* (100) tetragonal Bi2NbVO8 surface (space group I-4m2, no. 119), film 11.1 angstroms in thickness: LDA+U E_vac − E_CBM 4.8 eV
* orthorhombic AgCu5Sn2 (space group Pmm2, no. 25): LDA (remark: doubtful: it includes the strain energy of another functional's geometry) formation energy per atom 0.1 eV per atom
* tetragonal ordered Al0.5In0.25Ga0.25Sb (space group P-42m, no. 111): mBJ effective mass of electrons 0.16 m₀
* rhombohedral PbSnSe2Te (space group R3m, no. 160), 2D slab, 2L: rev-vdW-DF2 average DOS within approximately ±0.2 eV of the Fermi level 0.380 states/eV per atom
* trigonal Y3C2I (space group P-3m1, no. 164): PBE effective mass of electrons 0.32 m₀
* ZnAl2O4 (space group Cmcm), Cu substituting for Zn, 1 in 6: PBEsol length of lattice vector a 2.782 Å, b-axis length 9.200 Å, c 9.517 Å, average of the 6 shortest interatomic distances from the doping site 2.164 Å, relative variation of the volume per atom 0.080 %
* In5AlP4As2 (space group Cm), N substituting for P (site 2 of 3), 1 in 12: r2SCAN substitutional energy 1.1 eV
* alpha-CsCl (space group Pm-3m): HSE06@PBE calculated minimum direct band gap 6.643 eV; vs measured: band gap 8.3 eV (CsCl type, mostly low-temperature values)
* Al3NAs2 (space group I-4m2), Si substituting for As, 1 in 10: PBE (remark: doubtful) total spin moment m_s of the cell 0.407 Bohr magnetons, highest spin moment of any atom 0.054 Bohr magnetons
* 2H-GaS, 2D slab, 4L: PBE+D3(BJ) E_vac − E_VBM 5.7 eV; vs measured: GaS (P63/mmc): ionisation energy 6.5 eV (ultraviolet photoemission in ultrahigh vacuum)
* MgZnO2 (space group P3m1): r2SCAN+rVV10 average volume per atom 12 A^3/atom
* ordered GaAs0.5Sb0.5, film, in (11-20) orientation,, ~8 Å thick ({110} of the parent cubic lattice), outermost As replaced by N: HSEsol E_vac − E_CBM 4.3 eV